When ScOsGe (P6̄2m) is calculated with DFT-r2SCAN, the volume is 16.1 Å³/atom.

We ran r2SCAN+rVV10 on MgGe₂Te₂ (P3̄m1) and found that its volume is 27.9 Å³/atom.

When Li₄Bi₂O (Cmmm) is calculated with vdW-DF3-opt2, the volume is 17.1 Å³/atom.

We ran DFT-r2SCAN on SrAl₂Ge₂ (Pnma) and found that its volume is 22.9 Å³/atom.

When pyrochlore TlNbO₃ is calculated with r2SCANh, the volume is 15.1 Å³/atom.

When Ca2Mg2Zn15 (R-3m) is calculated with DFT-r2SCAN, the volume is 16.4 Å³/atom.

Experimentally, ZrO2 (Pca21) has a volume of 11.28 Å³/atom (diffraction). We ran DFT-r2SCAN on ZrO2 (Pca21) and found that its volume is 11.4 Å³/atom.

We ran DFT-r2SCAN on V₂WRe (P4₂/mmc) and found that its volume is 14.5 Å³/atom.

When SrTiO3 (Pm-3m) is measured, the volume is 11.91 Å³/atom (diffraction). We ran DFT-r2SCAN on SrTiO3 (Ima2) and found that its volume is 11.9 Å³/atom.

We ran r2SCAN+rVV10 on BaSn₇S₈ (Cm) and found that its volume is 25.8 Å³/atom.

Measurements on ScN (Fm-3m) find a volume of 10.94 Å³/atom (diffraction). We ran DFT-HSE06 on rock-salt ScN (Fm-3m) and found that its volume is 11.3 Å³/atom.

We ran r2SCAN+rVV10 on Tl₃AlSi₂Te₆ (P3̄1c) and found that its volume is 33.1 Å³/atom.

When RaTiS₃ (P6₃/mmc) is calculated with r2SCAN+rVV10, the volume is 23.7 Å³/atom.

When NaYCd₂Te₄ (P3̄m1) is calculated with r2SCAN+rVV10, the volume is 33.1 Å³/atom.

When Y₂InTe₄ (R3̄m) is calculated with optB86b-vdW, the volume is 33.4 Å³/atom.

We ran DFT-r2SCAN on GaGe₂Si₄As (R3m) and found that its volume is 21.4 Å³/atom.

We ran DFT-r2SCAN on Si₁₅As₁₁ (P2/m) and found that its volume is 26.1 Å³/atom.

When LiZn₄InN₄ (C2) is calculated with DFT-HSE06, the volume is 12.1 Å³/atom.

We ran r2SCAN+U on NiV₃O₈ (P1) and found that its volume is 11.4 Å³/atom.

When ScGa₂O₄ (C2/m) is calculated with DFT-HSE06, the volume is 14.2 Å³/atom.

We ran DFT-r2SCAN on FeBe₄B (R3m) and found that its volume is 7.5 Å³/atom.

We ran DFT-r2SCAN on Li₁₆Cu₅Al₁₁ (F4̄3m) and found that its volume is 14.3 Å³/atom.

We ran r2SCAN+rVV10 on LaBiSb (I4/mmm) and found that its volume is 32.1 Å³/atom.

When Zr₅TaN₅H₂ (R3m) is calculated with DFT-r2SCAN, the volume is 11.1 Å³/atom.